According to GGA-PBEsol, InAuCuSb (P3m1) has a DOS near EF (about ±0.2 eV) of 0.330 states/eV per atom and a Fermi velocity averaged over the Fermi surface of 9.700 10⁵ m/s. According to GGA-PBE, V_In⁰ (4-fold site) in InGaO3 (Cm) (30-atom cell) has a total magnetization of the cell of 3 μB and a highest spin moment of any atom of 0.870 μB. At the r²SCAN level, V_Ga⁰ (site 6 of 6) in Ga6P5As (Cm) (36-atom cell) (remark: doubtful) shows a total magnetization of the cell of 0.331 μB and a highest spin moment of any atom of 0.038 μB. At the GGA-PBE level, the (110) surface of Fe3Al (Fm-3m) (8.1 Å film) shows a DOS near EF (about ±0.2 eV) of 0.987 states/eV per atom, a spin polarisation of the electronic states near the Fermi level of -45.79 % and a highest spin moment of any atom of 2.481 μB. At the r²SCAN level, CuAl2-type chromium diantimonide(101) surface (4.3 Å film) shows a total magnetic moment per atom of 1.30 μB per atom. According to r²SCAN, quartz-type germanium oxide(0001) surface (19.0 Å film) has a CBM depth below vacuum of 4.53 eV. According to PBE+D3(BJ), BaPb3(0001) surface (R-3m) (5.7 Å film) has a DOS near EF (about ±0.2 eV) of 0.443 states/eV per atom. According to GGA-PBE, Zr2GeSiO8 (I-4) has a calculated widest DOS gap near the Fermi level EF of 4.109 eV and a calculated HOMO-LUMO gap of 4.109 eV. According to GGA-PBEsol, RuNiSi2(100) surface (Pmn21) (4.5 Å film) has a surface energy γ of 2.32 J/m^2. According to r²SCAN, InAl3Ga2N6 (P1) has an InGa5N6–InAl5N6 mixing energy (R3 endmembers as reference) of 4.243 meV/atom. At the PBE+D4 level, wurtzite indium(III) nitride(11-20) surface (7.0 Å film) (remark: doubtful: it includes the strain energy of another functional's geometry) shows a surface energy γ of 1.65 J/m^2. At the GGA-PBE level, In2NP(11-20) surface (P3m1) (7.8 Å film) shows a surface energy γ of 0.38 J/m^2. According to rSCAN, NbMoCN (P3m1) has a DOS near EF (about ±0.4 eV) of 0.327 states/eV per atom. At the PBEsol+D3(BJ) level, zinc-blende AlP (F-43m) shows a cell volume per atom of 20.0 A^3/atom. According to PBE0, Bi_Se in ordered Mg0.5Cd0.5Se (I-42d) (1 in 16) has a calculated HOMO-LUMO gap of 1.106 eV. At the r²SCAN level, Sc4In2AlGaN8 (Fmm2) shows a conduction-band effective mass of 0.73 m0. According to SevenNet-l3i5 (machine-learned potential), Li_Zn in K4ZnAsP (R3m) (1 in 4) has a substitutional energy of 0.96 eV. According to r²SCAN, CoPtNi (I4mm) has a DOS near EF (about ±0.2 eV) of 0.806 states/eV per atom, a Fermi velocity averaged over the Fermi surface of 4.125 10⁵ m/s, a spin polarisation of the electronic states near the Fermi level of -61.64 % and a highest spin moment of any atom of 2.034 μB. According to optB86b-vdW, ordered SnS0.5Se0.5(11-20) surface (R-3m) (8.3 Å film) has a CBM depth below vacuum of 3.93 eV. At the GGA-PBE level, the (010) surface of As2Sb2S3Te3 (C2/m) (8.0 Å film) shows a surface energy γ of 0.08 J/m^2. At the LDA level, Y2Sc2InN5(100) surface (C2/m) (14.3 Å film) (remark: doubtful: it includes the strain energy of another functional's geometry) shows a surface energy γ of 3.22 J/m^2. At the GGA-PBE level, Si6CGe5 (Cm) shows a ΔHf of 0.17 eV atom⁻¹. According to bond-order (force field), zinc-blende cadmium(II) selenide has a VRH shear modulus G of 18.51 GPa, a Young's modulus E in the Hill approximation of 49.69 GPa, an elastic constant C11 of 70.57 GPa, an elastic constant C12 of 43.50 GPa, an elastic constant C44 of 22.82 GPa and a highest zone-center phonon frequency of the computed cell of 227.3 cm⁻¹. In experiments on CdSe (F-43m), the Young's modulus is 53 GPa (film, on GaSb (211)B substrate, nanoindentation). In experiments on CdSe (P63mc), the shear modulus is 15.29 GPa (polycrystal, 295 K, from pulse-echo speeds of sound). According to PBE+D3(BJ), a neutral Si vacancy in GeSiO4 (P21/c) (36-atom cell, from the pure elements) (remark: doubtful: it includes the strain energy of another functional's geometry) has a formation energy E_f of 14.11 eV.